4H-carborundum | DFT-LDA | calculated electronic band gap 2.17 eV; vs measured: band gap = 3.26 eV (4H, below 5 K)
WTa$_2$C$_3$ (No. 12) | revPBE | calculated electronic band gap 0.00 eV
wurtzite GaP (P63mc) | MS2 | volume 20.7 Å³ per atom; vs measured: GaP (F-43m): volume = 20.24 Å³/atom (diffraction)
cadmium gallium sulfide (No. 227) | DFT (PBEsol) | calculated smallest direct gap 1.591 eV; vs measured: CdGa2S4 (thiogallate, I-4): smallest direct gap = 3.25 eV (300 K, forbidden transition, optical)
ZnPbSSe (No. 156), at 6 GPa | DFT (PBE) | volume 25.7 Å³ per atom
YbBaPCl (No. 160) | DFT (PBE) (remark: 4f levels left out) | calculated electronic band gap 1.30 eV
Co$_7$Ti$_4$Ge$_6$ (No. 229), +2% uniaxial strain along [111] | DFT (PBE) (remark: doubtful) | D(E) averaged from about 0.4 eV below to about 0.4 eV above E$_F$ 0.630 states/eV per atom
GeSSe (C2) | DFT (PBEsol) | formation enthalpy -0.19 eV atom⁻¹